DFT results

Li2PbGeS4 (space group I-42m); r2SCAN; volume 20.9 Å³ per atom
Hf4S5Te3 (space group Pm), -1.5% uniaxial strain along [010]; PBE+D3(BJ); density of states within about 0.4 eV of the Fermi level 0.178 states/eV per atom; energy relative to the unstrained cell 1.478 meV/atom; uniaxial stress, positive in tension -1.221 GPa
Ga2SeS (space group P-6m2), -1% uniaxial strain along [1-100]; HSE06@PBE; calculated smallest direct gap 1.913 eV
ZrSiC2 (space group P3m1), P3m1 order with 38% unlike pairs; PET-OMAD-S (machine-learned potential); shear modulus (Hill average) 52.56 GPa; Young's modulus (Hill average) 142.2 GPa; highest zone-centre vibration of the computed cell 811.8 cm⁻¹; energy relative to the P63mc order -17.47 meV/atom
cobalt nickel silicide CoNi2Si6 (space group P-3m1), +1.5% biaxial strain in the (0001) plane, other dimensions held; GFN1-xTB (tight binding); energy relative to the unstrained cell 5.574 meV/atom; mean in-plane stress, positive in tension 3.692 GPa
MnP-type NiSi, at 1.5 GPa; WC; density of states within about 0.2 eV of the Fermi level 0.253 states/eV per atom
CuPF4 (space group R-3m); PBE; volume 12.9 Å³ per atom
Hg3STe2 (space group P3m1), -0.75% uniaxial strain along [0001]; Stillinger-Weber (force field); energy relative to the unstrained cell 0.287 meV/atom; uniaxial stress, positive in tension -0.412 GPa
wurtzite BeSe; PET-MAD-S 1.6 (machine-learned potential); elastic constant C44 43.80 GPa
tin titanium zirconium oxide Sn2TiZrO6 (space group P4/mmm); r2SCAN; formation energy -2.44 eV per atom
gallium aluminum oxide Ga3AlO6 (space group Cm), -2% uniaxial strain along [010]; HSE06@PBE; calculated smallest direct gap 4.756 eV [experimental value: Al0.5Ga1.5O3 (alloy, monoclinic beta, C2/m): band gap = 5.15 eV (film, XPS energy loss onset)]
NbMoS3Se, 2D slab, -1% biaxial strain in its plane; PBEsol; calculated band gap 0.00 eV
hafnium tungsten nitride HfWN2 (space group P3m1); PBEsol; volume 12.9 Å³ per atom
intermetallic Pt2CuAl5 (space group Pm); PBEsol; formation energy -0.52 eV per atom
lead mercury sulfide PbHgS2 (space group P3m1); r2SCAN+rVV10; volume 29.8 Å³ per atom
Tl2TeCl6 (space group Fm-3m), +2% uniaxial strain along [001]; GW (G0W0 from PBE); calculated band gap 3.29 eV
GeTi3O8 (space group Pmmm), on the lattice of HfTi3O8; GFN1-xTB (tight binding); calculated band gap 1.44 eV
TaSbO5 (space group I4mm); PBE; calculated band gap 1.68 eV
HfTeF2 (space group P4/mmm), -2% biaxial strain in the (001) plane; B3LYP; calculated band gap 0.72 eV
Lu2Ge2O5 (space group P-3m1), at 2 GPa; LDA; calculated band gap 0.69 eV
intermetallic NbCoPb (space group F-43m), +1.5% biaxial strain in the (110) plane; PET-OMAD-S (machine-learned potential) (remark: without LO-TO splitting); highest zone-center phonon frequency 235 cm⁻¹
titanium molybdenum niobium sulfide TiMo2NbS8 (space group P3m1), +2% biaxial strain in the (0001) plane, other dimensions held; PBE+D3(BJ); calculated band gap 0.00 eV
CoClBr, 2D slab; r2SCAN; net magnetic moment 1.00 μB per atom
scandium niobium vanadium boride ScNb2VB4 (space group P1); PBE; density of states within about 0.4 eV of the Fermi level 0.455 states/eV per atom; energy relative to the Amm2 order -18.01 meV/atom
intermetallic Pt2Cu3Al5 (space group P4/mmm), +0.75% biaxial strain in the (001) plane; PBE; lattice constant a 3.167 Å; lattice constant c 14.04 Å; density 8.438 g/cm³; mean distance to the nearest neighbour 2.628 Å; shortest distance from Pt to its first shell of neighbours 2.642 Å; longest distance from Pt to its first shell of neighbours 3.167 Å
B2 RhAl; PBE; density of states within about 0.2 eV of the Fermi level 0.287 states/eV per atom; mean Fermi velocity 5.495 10⁵ m/s; shear modulus (Hill average) 91.33 GPa; Young's modulus (Hill average) 237.2 GPa; elastic constant C11 289.8 GPa; elastic constant C12 149.5 GPa
strontium magnesium molybdenum oxide Sr2MgMoO6 (space group I4/m), +1.2% uniaxial strain along [100]; r2SCAN+D3(BJ); energy relative to the unstrained cell 1.180 meV/atom; uniaxial stress, positive in tension 2.574 GPa
Ge3SiO8 (space group Immm), -3.6% uniaxial strain along [100]; PBE; mean electron effective mass 0.30 electron masses
Al4PSb3 (space group Pmm2), +2% biaxial strain in the (001) plane, other dimensions held; PBE0; calculated band gap 1.98 eV
cubic perovskite SrCoO3, -1.6% biaxial strain in the (001) plane; PET-OMat-S (machine-learned potential); volume 11.4 Å³ per atom [experimental value: unstrained SrCoO3 (Pm-3m): volume = 11.23 Å³/atom (diffraction)]
monoclinic InSe, +3.6% biaxial strain in the (001) plane, other dimensions held; PBE+D3(BJ); lowest optical phonon at the zone centre (negative if imaginary) 52.04 cm⁻¹
tin silicide SnSi7 (space group P-43m), -0.5% biaxial strain in the (001) plane; PET-OMAD-S (machine-learned potential) (remark: without LO-TO splitting); highest zone-center phonon frequency 480 cm⁻¹